Calculated properties

* SiBr3 (R-3): r2SCAN+D3(BJ) (remark: doubtful: two programs disagree under rev-vdW-DF2) V/N 33.5 Å³ per atom [measured: SiBr3 (C2/m): volume = 33.76 Å³/atom (173 K, diffraction)]
* La6Sn3O2 (I4/mmm): r2SCAN V/N 29.2 Å³ per atom
* In4AlN3As2 (Cm), under uniaxial strain of -1% in the [010] direction: PET-OMat-S (machine-learned potential) V/N 19.0 Å³ per atom
* C8H14O4 (P1): r2SCAN0 (remark: doubtful: the cell may not be fully relaxed) calculated minimum direct band gap 8.017 eV
* LaCuV2O7Cl (P4/mmm): PBEsol density of electronic states g(E) within roughly 0.4 eV on either side of the Fermi level 0.295 states/eV per atom, electron spin polarization in an energy window around E_F -0.43 %, largest local magnetic moment (spin contribution) 0.236 μB
* Ag7Al (Fm-3m): r2SCAN+SOC V/N 17.0 Å³ per atom
* C8H4N2S2 (P21/c), P = 6 GPa: r2SCAN+D3(BJ) longest H bond length in the first coordination shell 1.078 angstrom, ΔV/V -18.83 %
* TaV3B4 (P-1): r2SCAN V/N 9.6 Å³ per atom
* Ni7AlGe2 (I4/mmm), (001) biaxial strain, ε = -0.75%: MS0 calculated energy band gap 0.00 eV
* Sc4SbTe4 (C2/m), under uniaxial strain of -1% in the [001] direction: HISS density of electronic states g(E) within roughly 0.2 eV on either side of the Fermi level 0.246 states/eV per atom, energy relative to the unstrained structure 0.564 meV per atom, uniaxial stress (+ tensile, − compressive) -0.671 GPa
* Zr3TaSe8 (P-3m1): r2SCAN+rVV10 ΔE_f -1.38 eV/atom
* Ag8In (I4/mmm): BLYP (remark: doubtful) density of electronic states g(E) within roughly 0.2 eV on either side of the Fermi level 0.296 states/eV per atom
* ScAl2BN4 (R3m): r2SCAN hole effective mass m_h* harmonically averaged over directions 0.697 m_0
* URu2Si2 (I4/mmm): PBEsol (remark: not the ground state) R(589 nm) 60.60 %, index of refraction at 589 nm 4.212, extinction coefficient at 589 nm 3.949, index of refraction at 193 nm 2.274, extinction coefficient at 193 nm 1.845
* Sb3Al2P3As2 (R3m): LDA density of electronic states g(E) within roughly 0.2 eV on either side of the Fermi level 0.296 states/eV per atom
* Pb3SrTa2Se9 (P-3m1): r2SCAN average electron effective mass 0.30 m_0
* AsBi (C2/m): PBEsol polycrystalline shear modulus in the Voigt-Reuss-Hill approximation 23.02 GPa, polycrystalline Young's modulus (Hill) 58.48 GPa, Hill-averaged Poisson ratio 0.270, longitudinal sound velocity v_l (polycrystalline) 2.928 km s⁻¹, v_t (polycrystal) 1.643 km s⁻¹, Debye temperature derived from elastic moduli 180.0 K
* D022 NbPd3 (I4/mmm), at 8 GPa: TPSS V/N 14.8 Å³ per atom [measured: NbPd3 (I4/mmm) at ambient pressure: volume = 14.90 Å³/atom (diffraction)]
* AlN (Fm-3m): TASK hole effective mass m_h* harmonically averaged over directions 0.574 m_0
* TiTa2Fe3 (P4/mmm): LDA density of electronic states g(E) within roughly 0.2 eV on either side of the Fermi level 0.863 states/eV per atom, electron spin polarization in an energy window around E_F 58.34 %, polycrystalline shear modulus in the Voigt-Reuss-Hill approximation 71.68 GPa, polycrystalline Young's modulus (Hill) 195.9 GPa, elastic constant C11 340.1 GPa, elastic constant C12 185.7 GPa
* Mn2N (P-31m), parallel spin alignment: WC magnetic moment 1.32 μB/atom
* Sc2InS (R-3m): r2SCAN density of electronic states g(E) within roughly 0.2 eV on either side of the Fermi level 0.487 states/eV per atom, Fermi-surface average of v_F 4.064 10⁵ m/s
* PbCd3SeTe3 (Pmm2), (001) biaxial strain, ε = -0.5%: HSE06 (remark: doubtful: two programs disagree under PBEsol) hole effective mass m_h* harmonically averaged over directions 1.377 m_0
* TiTe3 (P4/mmm), ε_biax = +2% in the (110) plane, all other strains zero: SCAN+rVV10 density of electronic states g(E) within roughly 0.2 eV on either side of the Fermi level 0.484 states/eV per atom, Fermi-surface average of v_F 7.998 10⁵ m/s, electron spin polarization in an energy window around E_F 45.61 %, largest local magnetic moment (spin contribution) 1.657 μB, energy relative to the unstrained structure 11.07 meV per atom, average of the two in-plane principal stresses (tension taken as positive) 2.962 GPa
* CoPt3 (Pm-3m), under uniaxial strain of -1% in the [001] direction: PBEsol V/N 14.0 Å³ per atom [measured: unstrained CoPt3 (Pm-3m): volume = 14.06 Å³/atom (diffraction)]
* KCuSe (P63/mmc): r2SCAN unit-cell parameter a 4.158 angstrom, c 9.654 angstrom, volumetric mass density 4.173 g/cm^3, nearest-neighbor distance averaged over all atoms 2.735 angstrom [measured: a = 4.18 Å]
* TiSe2 (R-3m): r2SCAN+rVV10 density of electronic states g(E) within roughly 0.2 eV on either side of the Fermi level 0.231 states/eV per atom, Fermi-surface average of v_F 3.307 10⁵ m/s
* CrCo2PtN (P4/mmm): SevenNet-l3i5 (machine-learned potential) ΔE_f -0.23 eV/atom
* YPdP (P-6m2): PBEsol Debye temperature derived from elastic moduli 346.7 K
* PrNiGe (P63/mmc): PBEsol density of electronic states g(E) within roughly 0.2 eV on either side of the Fermi level 2.693 states/eV per atom, electron spin polarization in an energy window around E_F 57.09 %, largest local magnetic moment (spin contribution) 1.729 μB
* C6H6BIO2 (P-1): HSE06+D3 calculated minimum direct band gap 4.464 eV
* Pd8Sn3 (C2/m): HSE06 ΔE_f -0.66 eV/atom